Calculated properties

* C10H4Cl5NO2S [P-1, no. 2]: BEEF-vdW mean electron mass 5.90 electron masses
* anti-Ruddlesden–Popper As2Ca4O, +1.5% (100) biaxial strain, out-of-plane dimension fixed: DFT (r2SCAN) mean electron mass 0.31 electron masses
* BaKP [F-43m, no. 216]: AK13 mean electron mass 1.41 electron masses
* Mo2ReS8V [Imm2, no. 44], +1.2% equibiaxial strain in (010): r²SCAN+D3(BJ) mean electron mass 0.75 electron masses
* LiLuTe2 [R-3m, no. 166]: hybrid DFT (HSE06) mean electron mass 0.36 electron masses
* NaHSe [P21/m], +1.5% shear strain between [001] and [010]: TASK mean electron mass 0.73 electron masses
* C22H18N4O6S2 [P2_1/c, no. 14]: rVV10 (remark: doubtful) mean electron mass 5.26 electron masses
* KAg3HfTe4 [P-43m]: DFT (r2SCAN) mean electron mass 0.42 electron masses
* Mg2PbTe4Zn [Pm, no. 6]: DFT (PBEsol) mean electron mass 0.43 electron masses
* C13H10N4Te5 [C2, no. 5]: r²SCAN+D3(BJ)-ATM (remark: doubtful) mean electron mass 4.00 electron masses
* Br4CdNa2 [Cmmm, no. 65], uniaxial ε_[001] = -2.25%, ε⊥ = 0: DFT (PBEsol) mean electron mass 0.35 electron masses
* LiNbO2 [P6_3/mmc, no. 194]: DFT (PBEsol) (remark: doubtful) mean electron mass 1.69 electron masses
* beta-SeSn [Cmcm, no. 63], +3% equibiaxial strain in (001): AK13 mean electron mass 0.27 electron masses
* cubic AlN [F-43m, no. 216], shear strain of +4.5% between the [110] and [001] directions: DFT (LDA) (remark: doubtful) mean electron mass 0.37 electron masses
* Al2S3 [Cm]: MN12-L mean electron mass 0.51 electron masses
* CO2 [C2/c, no. 15], at 3 gigapascals: DFT (LDA) mean electron mass 0.72 electron masses
* CsS2Sc [P6_3/mmc, no. 194]: r²SCAN+SOC mean electron mass 0.58 electron masses
* thortveitite-type In2Ge2O7 [C2/m]: DFT (r2SCAN) mean electron mass 0.26 electron masses
* Na4BaAs2 [R-3m], +1% biaxial strain in the (10-10) plane: DFT (PBEsol) mean electron mass 0.07 electron masses
* hexagonal TeZn [P6_3mc, no. 186], -1.6% equibiaxial strain in (10-10): DFT (LDA) mean electron mass 0.08 electron masses [measured: unstrained TeZn (F-43m): electron mass = 0.13 m_e]
* Cd3S2Se4Zn3 [Pm, no. 6]: MGGAC mean electron mass 0.18 electron masses
* CaSnO2 [Pmmn]: DFT (LDA) mean electron mass 0.43 electron masses
* Hf2PdS6 [P-1]: MS-B86bl (remark: doubtful) mean electron mass 0.66 electron masses
* Cu2S3SiTeZn [Amm2, no. 38], Cm ordering, 42% unlike pairs: DFT (PBEsol) mean electron mass 0.18 electron masses
* C12H12N2Po2 [P-1, no. 2]: rVV10 mean electron mass 0.43 electron masses
* Cl4CsCu2Tl [I222, no. 23]: DFT (r2SCAN) (remark: doubtful) mean electron mass 1.12 electron masses
* CO3Pb [Pmmn, no. 59]: DFT (r2SCAN) mean electron mass 1.83 electron masses
* Ag2CaLa2Se6Sr [Pm, no. 6]: DFT (PBEsol) mean electron mass 0.45 electron masses
* double perovskite O6Sr2TaY, at 12 gigapascals: DFT (r2SCAN) mean electron mass 0.77 electron masses
* HgSe2TeZn2 [Cm, no. 8]: DFT (PBEsol) (remark: doubtful: the gap is so narrow that the bands may be inverted) mean electron mass 0.04 electron masses
* Cl4LiLu [I4_1/a, no. 88], +2.4% equibiaxial strain in (100): DFT (PBEsol) mean electron mass 3.35 electron masses
* AuBr3 [P2_1/c, no. 14], fixed AuCl3 cell: rev-vdW-DF2 (remark: doubtful: the gap is so narrow that the bands may be inverted) mean electron mass 0.65 electron masses